Computed values

Crystal  Symmetry  Case  expt.  Theory  Remark  Computed band-gap energy [eV]
Ti3Cr2  R-3m  on the lattice of Ti3Mo2  -  HSE06 hybrid DFT  -  0.00
Ta2Pd  P4/nmm  +1.5% shear strain between [001] and [100]  -  HSE06 hybrid DFT  -  0.00
NbV2  I41/amd  -  -  HISS  -  0.00
Pb6S2SeTe3  C2/m  -  -  HSE06 hybrid DFT  -  1.04
YZnNiGe2  F222  -  -  LDA (VWN)  -  0.00
Cu2CdGeSSe3  Cm  at 1 GPa  -  HSE12s  -  1.29
gallium monosulfide  Pnnm  +2% uniaxial strain along [100], other dimensions held  unstrained GaS (phase not stated): band gap 2.5 eV (indirect, bulk)  rMGGAC  doubtful: the run may have ended in a false, metastable or unconverged electronic or spin state  2.63
skippenite (Bi2Se2Te)  R-3m  +1.5% biaxial strain in the (0001) plane, other dimensions held  unstrained Bi2Se2Te (alloy, R-3m): band gap 0.25 eV (ARPES at 10-80 K)  LDA (VWN)  -  0.58
CsInS2  C2/c  on the lattice of CsGaS2  -  GW (G₀W₀@HSE06)  -  4.46
Au3Sn6BiSb2  C2/m  +1.5% uniaxial strain along [001]  -  optB86b-vdW  -  0.00
Zn4S3Te  R3m  -  -  HISS+SOC  -  1.23
double half-Heusler Ti2Ni2InSb  -  -  -  evGW0@r2SCAN  -  0.86
CaSb2HfO6  R3  on the lattice of CaSb2TiO6  -  HSE06 hybrid DFT  -  4.04
BaAgO4  P-1  -  -  HSE06 hybrid DFT  -  2.22
gallia  R-3  -  Ga2O3 (beta, monoclinic, C2/m): band gap 4.6 eV (powder, 300 K, diffuse reflectance)  GW (G₀W₀@HSE06)  -  5.41
Cu4Zn2Si2Se5S3  P1  -  -  DD-RSH-CAM  -  2.64
Ga4In2PSb5  P3m1  -  -  PBEsol+SOC  -  0.00
Cs  R-3m  -  Cs (bcc, Im-3m): band gap 0 eV (a metal, no gap)  HSE06 hybrid DFT  -  0.00
dicobalt boride  I4/mcm  at 8 GPa  Co2B (I4/mcm) at ambient pressure: band gap 0 eV (a metal, no gap)  r2SCAN+SOC  -  0.00
InAl3N4  P3m1  -  -  DFT-LDA  -  1.51
AgAlSiO4  I-4  -  -  B1WC  -  3.78
tiemannite (mercuric selenide)  -  -0.5% uniaxial strain along [111]  unstrained HgSe (F-43m): band gap 0.0 eV (zero-gap material)  PBEsol+D3(BJ)  -  0.00
LaAu4In2  I4/mmm  -  -  AM05  -  0.00
WHfNbO6  P1  on the lattice of WHfTiO6  -  HSE06 hybrid DFT  -  0.00
palladium diphosphide  C2/c  -1.6% uniaxial strain along [001]  unstrained PdP2 (C2/c): band gap 0.65 eV  PBEsol+DMFT  -  0.84
Cs2SrMnI4Br2  I4/mmm  -  -  DFT-LDA  -  1.60
CdZnGeSe4  I-4  -1.2% uniaxial strain along [100]  -  HSE06 hybrid DFT  -  1.83
CdGaAsSe  R3m  -  -  HISS+SOC  -  1.32
ZnIn3AsTe4  P1  -  -  HSE06 hybrid DFT  -  1.46
Ta2Se  P4/nmm  +2.4% uniaxial strain along [100]  unstrained Ta2Se (P4/nmm): band gap 0 eV (a metal, no gap)  r2SCAN+D3(BJ)  -  0.00
beryllium sulphide  P42/mnm  -  BeS (F-43m): band gap 5.5 eV  HISS  -  4.77
GaAlSb2  P3m1  -  -  PBE0@PBE  -  1.41